Calculated properties

When PdNiTe4 (P2/m) (+2.25% shear strain between [001] and [010]) is calculated with HSE06+D3(BJ), the average DOS within approximately ±0.2 eV of the Fermi level is 0.353 states/eV per atom, the energy difference ΔE with respect to the unstrained lattice is 1.897 meV/atom and the stress in shear is 1.222 GPa.
We ran rev-vdW-DF2 on Ta4W2Mo3 (P-3m1) and found that its average DOS within approximately ±0.2 eV of the Fermi level is 0.589 states/eV per atom.
When Au5SiP (P4/mmm) is calculated with HSEsol, the average DOS within approximately ±0.2 eV of the Fermi level is 0.249 states/eV per atom.
When Nb (R-3m) is calculated with DFT-HSE06, the average DOS within approximately ±0.2 eV of the Fermi level is 1.129 states/eV per atom and the mean Fermi velocity ⟨v_F⟩ is 6.971 10⁵ m/s.
We ran DFT-HSE06 on Sc2TeS (R3m) (-1% biaxial strain in the (11-20) plane) (remark: doubtful: the average over energy may be far from the value at the Fermi level itself, and can even change the other way) and found that its average DOS within approximately ±0.2 eV of the Fermi level is 0.150 states/eV per atom.
We ran DFT-HSE06 on Ba4AsP (P4/mmm) and found that its average DOS within approximately ±0.2 eV of the Fermi level is 0.479 states/eV per atom, its Voigt–Reuss–Hill shear modulus is 13.64 GPa, its modulus of elasticity (Hill average) is 35.45 GPa, its single-crystal elastic constant C11 is 46.96 GPa, its single-crystal elastic constant C12 is 29.13 GPa and its single-crystal elastic constant C13 is 12.41 GPa.
We ran TPSS on Zr3HfN2 (Amm2) and found that its average DOS within approximately ±0.2 eV of the Fermi level is 0.472 states/eV per atom.
We ran DFT-PBEsol on ZrIr2Zn (Fm-3m) (on the lattice of ZrCu2Zn) and found that its average DOS within approximately ±0.2 eV of the Fermi level is 0.103 states/eV per atom and its ρ × λ (directional average) is 62.90 10⁻¹⁶ Ω m².
Experimentally, unstrained ScCo2Sn (Fm-3m) has an ordered moment of 0.55 μB (for Co, magnetization at 5 K). When Heusler ScCo2Sn (+1.5% biaxial strain in the (001) plane) is calculated with LDA (VWN), the average DOS within approximately ±0.2 eV of the Fermi level is 0.488 states/eV per atom, the mean Fermi velocity ⟨v_F⟩ is 3.469 10⁵ m/s, the spin polarisation in the vicinity of the Fermi level is 55.95 % and the largest atomic spin magnetic moment is 0.611 μ_B.
We ran DFT-HSE06 on Au2AgSn (P4/mmm) and found that its average DOS within approximately ±0.2 eV of the Fermi level is 0.244 states/eV per atom and its mean Fermi velocity ⟨v_F⟩ is 11.19 10⁵ m/s.
We ran DFT-HSE06 on NiCu2In4 (R-3m) and found that its average DOS within approximately ±0.2 eV of the Fermi level is 0.361 states/eV per atom.
We ran rMS-RPBEl on B2 NiMn (Pm-3m) (+4.5% uniaxial strain along [001]) and found that its average DOS within approximately ±0.2 eV of the Fermi level is 0.416 states/eV per atom, its mean Fermi velocity ⟨v_F⟩ is 5.066 10⁵ m/s, its spin polarisation in the vicinity of the Fermi level is -18.98 %, its largest atomic spin magnetic moment is 3.742 μ_B, its energy difference ΔE with respect to the unstrained lattice is -2.745 meV/atom and its uniaxial stress (tension positive) is 1.272 GPa.